[PBE] Sn3Se4S2, two-dimensional (2D) nanosheet: theoretical lowest direct band-gap energy E_dir = 1.333 eV
[PBEsol+D3] PbSiCl6 [P312, #149], +0.75% shear, axes [11-20] and [0001]: theoretical lowest direct band-gap energy E_dir = 3.454 eV
[PBE0@PBE] Ca2H3PO6 [P-62m, #189]: theoretical lowest direct band-gap energy E_dir = 4.189 eV
[HSE06] Al2PAs [P-4m2]: theoretical lowest direct band-gap energy E_dir = 2.148 eV
[HSE06@PBE] Ga2Al2P3As [Cm, #8]: theoretical lowest direct band-gap energy E_dir = 1.987 eV
[PBE] CdZnSSe [Pmm2, #25], -0.8% (001) biaxial strain: theoretical lowest direct band-gap energy E_dir = 0.870 eV; vs experiment: Cd0.5Zn0.5S0.5Se0.5 (wurtzite, P63mc): band gap = 2.45 eV (film, 300 K, optical transmission)
[PBEsol] CdHgZn3S5 [R3m, #160], +0.8% (0001) biaxial strain: theoretical lowest direct band-gap energy E_dir = 0.728 eV
[PBE0@PBE] SnHfSiO6 [P1, #1], cell parameters taken from GeHfSiO6: theoretical lowest direct band-gap energy E_dir = 6.019 eV
[HSE06] wurtzite CdS: theoretical lowest direct band-gap energy E_dir = 1.958 eV; vs experiment: band gap = 2.5 eV (298 K)
[LDA] InGa2Sb2As [P3m1, #156], at 6 GPa (remark: doubtful: the gap is so narrow that the bands may be crossed or inverted): theoretical lowest direct band-gap energy E_dir = 0.049 eV
[r²SCAN] InSc3O6 [Cm, #8], cell parameters taken from InGa3O6: theoretical lowest direct band-gap energy E_dir = 4.622 eV
[PBE0@PBE] KAlGeO4 [P31c, #159]: theoretical lowest direct band-gap energy E_dir = 6.466 eV